Pt5Ga3 intermetallic (Cmmm) by DFT (r2SCAN) -> calculated energy band gap 0.0 eV
SrMgIn8 (P4/m), wavelength: 633, thickness: 10 by DFT (PBEsol) -> smallest principal value of ħω_p 5.75 eV, optical reflectivity at a wavelength of 633 nm 83 %, −Re(ε)/Im(ε) at a wavelength of 633 nm 1.44, lightness L* 93, color coordinate a* 0.00, b* (yellowness/blueness) -1
ThCoSb (P63mc) by DFT (r2SCAN) (remark: the magnetic order is undecided) -> site magnetic moment (max.) 0.68 Bohr magnetons, spontaneous magnetization 0.00 T, absolute spin polarisation at the Fermi level 0.0 %, FM stabilisation energy against the most favourable competing order -3 meV per magnetic atom
rubidium mercury tin fluoride (Rb2Hg3Sn2F12) (C2/m) by r2SCAN+rVV10 with independent particles and HSE06's gap, at long wavelengths -> independent-particle birefringence Δn in the long-wavelength limit 0.368, long-wavelength refractive index (IPA) 1.76
Zr3Nb2Ge3B (P63/mcm) by DFT (r2SCAN) -> mean linear thermal expansion coefficient at 300 K within the full quasi-harmonic approximation (r2SCAN) 7.3 ppm/K, absolute ratio of negative- to positive-Grüneisen mode contributions to thermal expansion at 300 K, calculated with r²SCAN 0.0 %
HoNbO4 (C2/c) by DFT (r2SCAN) -> average volume per atom 12 Å³/atom
cesium bismuth magnesium selenide (CsBiMgSe3) (Cmcm) by r2SCAN, of the electrons alone, at long wavelengths -> optical anisotropy Δn 0.906, refractive index (RI) 2.674
B-Ta2O5 by DFT (r2SCAN) -> calculated lowest direct bandgap 3.85 eV; vs expt.: Ta2O5 (Amm2): band gap = 4.0 eV (powder, diffuse reflectance)
cadmium tin phosphide (CdSn3P8) (R-3) by DFT (PBEsol) -> ΔEf 0.0 eV/atom
Zn3AsBr3 (Pm) by hybrid DFT (HSE06) -> calculated lowest direct bandgap 2.16 eV
TlPO3 (P-42_1c) by r2SCAN+rVV10 -> crystallographic density Dx 5.75 g cm⁻³, E_compound − E_competing phases 27 meV per atom, cohesive energy 4.87 eV/atom
TeBr2 (Cmcm) by r2SCAN+D4 -> average volume per atom 33 Å³/atom